First-principles data

crystal & symmetry & case & theory & remark & result & expt. \\
\hline
CsLuS$_2$O$_8$ & C2/m, #12 & - & PBE & - & shortest bond length from Cs to its first coordination sphere 3.307 angstrom; longest Cs–X distance (X = first-shell neighbor) 3.623 angstrom & - \\
ordered Ta$_{0.5}$Nb$_{0.5}$ZrSi$_2$ & Pmmm, #47 & - & LAK & - & DOS near E$_F$ (about ±0.2 eV) 0.427 states/eV per atom & - \\
CoFeB (cobalt iron boride) & Ima2, #46 & - & MACE-MPA-0 (machine-learned potential) & - & G$_{VRH}$ 150.3 GPa; Hill Young's modulus E$_H$ 372.9 GPa; Poisson's ratio ν$_H$ in the Hill approximation 0.240; longitudinal sound velocity v$_l$ (polycrystalline) 7.459 km s⁻¹; shear sound speed (polycrystalline) 4.360 km s⁻¹; θ$_D$ from the mean sound velocity 697.5 K & - \\
YNbO4 & P21/c & - & LDA & - & volume 12.7 A^3/atom & YNbO4 (C2/c): volume 12.36 Å³/atom (diffraction) \\
double perovskite Ba2NiMoO6 & Fm-3m & - & PBEsol & - & density 6.831 g/cm³; mean nearest-neighbour (NN) spacing 2.121 angstrom; cell length a 7.994 angstrom; mean bond length between the Ba site and its 12 nearest neighbours 2.827 angstrom & a = 8.049 Å (diffraction) \\
KNaTa2O6 & P4/mmm & - & r2SCAN & - & G$_{VRH}$ 125.2 GPa; Hill Young's modulus E$_H$ 313.6 GPa; elastic constant C$_{11}$ 469.7 GPa; elastic constant C$_{12}$ 83.15 GPa; elastic constant C$_{13}$ 79.73 GPa & - \\
K$_2$AuTlI$_6$ (potassium gold thallium iodide) & P4/mmm, #123 & - & WC & doubtful: it includes the strain energy of another functional's geometry & enthalpy of formation -0.83 eV atom⁻¹ & - \\
InNaO (indium sodium oxide) & P4/mmm, #123 & - & PBE & doubtful & volume 17.5 A^3/atom & - \\
NbTi$_3$Si$_2$Ge$_2$ & Pmm2, #25 & - & r2SCAN & - & cell length a 2.938 angstrom; b-axis length 8.431 angstrom; lattice constant c 5.080 angstrom; density 5.780 g/cm³; mean nearest-neighbour (NN) spacing 2.688 angstrom; shortest bond length from Si to its first coordination sphere 2.672 angstrom & - \\
CuInO$_2$ (copper indium oxide) & P4mm, #99 & - & LDA & - & DOS near E$_F$ (about ±0.2 eV) 0.297 states/eV per atom; average Fermi velocity 5.634 10⁵ m/s & - \\
Y$_2$HfGeO$_7$ & Cm, #8 & - & AM05 & doubtful: it includes the strain energy of another functional's geometry & enthalpy of formation -3.07 eV atom⁻¹ & - \\
HfVN2 & P4/mmm & -2.4% uniaxial strain along [100] & PBE & not the ground state & DOS near E$_F$ (about ±0.2 eV) 0.697 states/eV per atom; average Fermi velocity 3.687 10⁵ m/s; spin polarization ratio near the Fermi energy 48.52 %; maximum spin magnetic moment on a single atom 1.287 Bohr magnetons; uniaxial tensile stress (negative in compression) -9.027 GPa & - \\
ordered Sn$_{0.2}$Si$_{0.8}$C & P3m1, #156 & - & PET-OMAD-S (machine-learned potential) & - & lowest zone-center optical phonon frequency (negative if imaginary) 98.98 1/cm & - \\
ordered Hg$_{0.5}$Zn$_{0.5}$S & P3m1, #156 & +1.6% uniaxial strain along [0001], other dimensions held & PW91 & - & calculated minimum direct band gap 0.581 eV & - \\
Fe-Pt-Ni compound FePt$_2$Ni$_9$ & Cmmm, #65 & +1.5% biaxial strain in the (001) plane & EAM (force field) & - & volume 11.3 A^3/atom & - \\
GaAl$_2$Sb$_2$As & Imm2, #44 & - & PBE & - & bulk elastic modulus 52 GPa & - \\
TiSi$_2$ (titanium silicide) & Fm$\bar{3}$m, #225 & - & PBE & without LO-TO splitting & highest phonon wavenumber at q = 0 (without LO–TO splitting) 294 1/cm & - \\
ordered AlP$_{0.5}$Sb$_{0.5}$ & R3m, #160 & -3% uniaxial strain along [0001] & revPBE & - & volume 25.2 A^3/atom & - \\
YScTaNbO$_8$ & P2, #3 & -2.4% uniaxial strain along [001] & PBEsol & - & volume 11.9 A^3/atom & - \\
TiCrC$_2$ (titanium chromium carbide) & P4/mmm, #123 & - & MACE-MPA-0 (machine-learned potential) & not the ground state & G$_{VRH}$ 156.0 GPa; Hill Young's modulus E$_H$ 390.9 GPa; elastic constant C$_{11}$ 477.3 GPa; elastic constant C$_{12}$ 202.1 GPa; elastic constant C$_{13}$ 131.8 GPa; elastic constant C$_{33}$ 488.1 GPa & - \\
HfSnS2Se2 & C2 & - & GLLB-SC & - & calculated band gap 2.09 eV & - \\
M-YTaO4 & C2/c & - & SevenNet-l3i5 (machine-learned potential) & - & energy relative to the P$\bar{4}$m2 phase -244.1 meV/atom & - \\
In$_2$GaP$_3$ (indium gallium phosphide) & I$\bar{4}$m2, #119 & - & PBEsol & - & θ$_D$ from the mean sound velocity 328.0 K & - \\
Be$_3$ZnO$_4$ (beryllium zinc oxide) & Amm2, #38 & - & SevenNet-0 (machine-learned potential) & - & enthalpy of formation -2.35 eV atom⁻¹ & - \\
Pb$_4$C$_3$Ge & P$\bar{4}$3m, #215 & +0.75% uniaxial strain along [110] & PBE & - & DOS near E$_F$ (about ±0.2 eV) 0.205 states/eV per atom; strain energy per atom 0.311 meV/atom; uniaxial tensile stress (negative in compression) 0.656 GPa & - \\
TiNbCN & P3m1 & - & PET-OMat-S (machine-learned potential) & - & G$_{VRH}$ 108.7 GPa; Hill Young's modulus E$_H$ 284.9 GPa; elastic constant C$_{11}$ 444.8 GPa; elastic constant C$_{12}$ 153.1 GPa; elastic constant C$_{13}$ 106.2 GPa; elastic constant C$_{33}$ 648.6 GPa & TiNbCN (alloy, Fm-3m): Young's modulus 460 GPa (sound velocity) \\
RuCoSi4 & R-3m & - & PBEsol & - & cell length a 3.730 angstrom; lattice constant c 20.33 angstrom; density 5.538 g/cm³; mean nearest-neighbour (NN) spacing 2.303 angstrom & - \\
CuSnO$_2$ (copper tin oxide) & P4mm, #99 & +3% biaxial strain in the (001) plane & rev-vdW-DF2 & - & cell length a 3.965 angstrom; lattice constant c 3.906 angstrom; density 5.794 g/cm³; mean nearest-neighbour (NN) spacing 2.071 angstrom; shortest bond length from Cu to its first coordination sphere 2.002 angstrom; longest Cu–X distance (X = first-shell neighbor) 2.002 angstrom & - \\
PdNiGeSi & Pm, #6 & - & MACE-MPA-0 (machine-learned potential) & - & volume 14.2 A^3/atom & - \\
ordered Cd$_{0.5}$Zn$_{0.5}$Se$_{0.5}$Te$_{0.5}$ & R3m, #160 & +2.4% biaxial strain in the (10-10) plane, other dimensions held & AM05+U & doubtful: the gap is so narrow that the bands may be crossed or inverted & calculated minimum direct band gap 0.047 eV & - \\
karrooite (MgTi2O5) & Cmcm & - & PBE & - & volume 11.6 A^3/atom & volume 11.37 Å³/atom (diffraction) \\
Pt$_3$Al$_3$BC & Amm2, #38 & on the lattice of Pt3Ga3BC & PBE & - & DOS near E$_F$ (about ±0.2 eV) 0.384 states/eV per atom & - \\